| Compound | Space group | System | Method | Remark | Highest-frequency Γ mode without LO–TO splitting [1/cm] | measured |
|---|---|---|---|---|---|---|
| hexagonal Nb2AlN | No. 194 | - | PET-OMat-S (machine-learned potential) | without LO-TO splitting | 608 | - |
| rhombohedral Ti5N4 | No. 166 | - | PET-MAD-S 1.6 (machine-learned potential) | without LO-TO splitting | 582 | - |
| MnFeAu4Ga2 | P4/mmm | - | MACE-MPA-0 (machine-learned potential) | doubtful: it relaxed to a cell whose proportions differ from the given one's by over 8%; without LO-TO splitting | 174 | - |
| tetragonal Co3Ni2Si5 | No. 123 | - | PET-OMat-S (machine-learned potential) | without LO-TO splitting | 361 | - |
| tetragonal Ba5Sn | No. 123 | - | PET-OMat-S (machine-learned potential) | without LO-TO splitting | 89 | - |
| rhombohedral Ag6SbPSe6 | No. 146 | - | MACE-MPA-0 (machine-learned potential) | without LO-TO splitting | 293 | - |
| monoclinic RhBi2 | No. 12 | - | SevenNet-l3i5 (machine-learned potential) | without LO-TO splitting | 162 | - |
| In3GaP3Bi | Cm | - | DFT (PBEsol) | without LO-TO splitting | 333 | - |
| orthorhombic iron distannide | No. 70 | - | DFT (PBEsol) | without LO-TO splitting | 221 | - |
| trigonal Lu3PBi2 | No. 164 | - | SevenNet-0 (machine-learned potential) | without LO-TO splitting | 270 | - |
| GaAlP2 | P3m1 | -2% biaxial strain in the (0001) plane | DFT (PBEsol) | without LO-TO splitting | 453 | - |
| rhombohedral Sc2In2C | No. 166 | - | DFT (PBEsol) | without LO-TO splitting | 500 | - |
| tetragonal Zr5Mn3 | No. 123 | - | PET-OMat-S (machine-learned potential) | without LO-TO splitting | 213 | - |
| tetragonal Ti2Ni4InGa | No. 123 | - | DFT (r2SCAN) | without LO-TO splitting | 274 | - |
| hexagonal LuTi3N4 | No. 194 | - | DFT (PBEsol) | without LO-TO splitting | 622 | - |
| cubic barium calcium tungsten oxide | No. 225 | - | MACE-MPA-0 (machine-learned potential) | without LO-TO splitting | 800 | highest zone-centre phonon = 838 cm⁻¹ (powder, Raman) |
| tetragonal La2Pd4P3 | No. 119 | - | DFT (r2SCAN) | without LO-TO splitting | 361 | - |
| tetragonal Hf2Ti2IrCu | No. 123 | - | hybrid DFT (HSE06) | without LO-TO splitting | 338 | - |
| HfZrS2Te2 | - | sheet, +1.5% uniaxial strain in its plane, at right angles to a shortest lattice vector, other dimensions held | DFT (PBEsol) | without LO-TO splitting | 302 | - |
| tetragonal In5BP2As4 | No. 99 | - | MACE-MPA-0 (machine-learned potential) | without LO-TO splitting | 760 | - |
| tetragonal VZrCN | No. 99 | - | PET-OMat-S (machine-learned potential) | without LO-TO splitting | 708 | - |
| triclinic Pd4Ge | No. 2 | - | PET-OMat-S (machine-learned potential) | without LO-TO splitting | 223 | - |
| orthorhombic Ti2Fe7 | No. 69 | - | DFT (PBEsol) | without LO-TO splitting | 426 | - |
| Mg3Cu3As4 | P-43m | - | PET-OMat-S (machine-learned potential) | without LO-TO splitting | 270 | - |